Simulation summary

Ni21Sn2B20 (#139) by DFT-r2SCAN -> computed band-gap energy 0.00 eV
TlBa2RhNb2O9 (#164) by DFT-HSE06 -> computed band-gap energy 2.70 eV
CaYGa2As3 (#156) by r2SCAN+rVV10 -> computed band-gap energy 0.00 eV
H6Si4O5 (P321) by DFT-HSE06 -> computed band-gap energy 6.53 eV
MnScHf3N5 (Cm) by DFT-r2SCAN -> computed band-gap energy 0.00 eV
CdIn4As4Se (R3m) by G0W0 with spin-orbit coupling -> computed band-gap energy 0.24 eV
Ag8PbMg16ZnGa6S32 (#111) by r2SCANh -> computed band-gap energy 1.64 eV
B-Ta2O5 (C2/c) by DD-r2SCANH with spin-orbit coupling -> computed band-gap energy 5.29 eV; vs expt.: Ta2O5 (phase not stated): band gap 4.0 eV
MnFeAl2 (#139) by DFT-r2SCAN -> computed band-gap energy 0.00 eV
LiOH·H2O (#6) by DFT-HSE06 -> computed band-gap energy 6.82 eV
SrMg2As2 (#194) by DFT-r2SCAN -> computed band-gap energy 1.46 eV
Ta4NiRuC (F-43m) by DFT-r2SCAN -> computed band-gap energy 0.00 eV
Ba16Ag15Sb15NH (#38) by HSEsol -> computed band-gap energy 0.49 eV
Ti16Ge8O47Te (#1), no spin by DFT-HSE06 -> computed band-gap energy 3.25 eV
HfSnN2 (R3m) by DFT-HSE06 -> computed band-gap energy 1.30 eV
GaTi21O11 (#160) by DFT-r2SCAN -> computed band-gap energy 0.00 eV
CoSnIrTe2S (#4) by DFT-HSE06 -> computed band-gap energy 0.88 eV
InAl4N5 (Cmc21) by HSEsol -> computed band-gap energy 4.23 eV; vs expt.: Al0.8In0.2N (alloy, P63mc): band gap 4.44 eV (film, in the basal plane, 300 K, spectroscopic ellipsometry)
Mg3B4 (#71) by DFT-r2SCAN -> computed band-gap energy 0.00 eV
Ca23YW7AtO48 (#2) by r2SCANh -> computed band-gap energy 2.75 eV
RhSbS3 (Pnma) by HSE06+D3 -> computed band-gap energy 1.13 eV
In2Ga7AlAs10 (#1) by DFT-HSE06 -> computed band-gap energy 1.32 eV
BiMgTaO6 (P42nm) by DFT-HSE06 -> computed band-gap energy 2.65 eV
Ti7WN8 (P-43m) by DFT-r2SCAN -> computed band-gap energy 0.00 eV